DFT results

VWSSe3 (P3m1, no. 156) was studied in rev-vdW-DF2, where its mean atomic volume equals 19.3 A^3/atom. Within GGA-PBE, GaAlSe3 (C2/m, no. 12) (at 1 GPa) is found to have a mean atomic volume of 22.7 A^3/atom. Within GGA-PBEsol, MgGeO2 (P3m1, no. 156) is found to have a mean atomic volume of 14.2 A^3/atom. Experimentally, unstrained SiO2 (P6222) has a volume of 13.23 Å³/atom (diffraction). SiO2 (P6222) (+1% uniaxial strain along [0001]) was studied in r²SCAN, where its mean atomic volume equals 13.7 A^3/atom. Within GGA-PBEsol, Zn4Ga2O7 (P6_3/mmc, no. 194) is found to have a mean atomic volume of 11.2 A^3/atom. ordered In0.5Ga0.5N (P3m1, no. 156) (at 9 GPa) was studied in GFN1-xTB (tight binding), where its mean atomic volume equals 13.7 A^3/atom. Within PET-OMAD-S (machine-learned potential), Ge4S7Se (R3m) is found to have a mean atomic volume of 19.1 A^3/atom. Within PBE+D3(BJ), ordered Hf0.5Zr0.5Se2 (C2/m, no. 12) is found to have a mean atomic volume of 24.3 A^3/atom.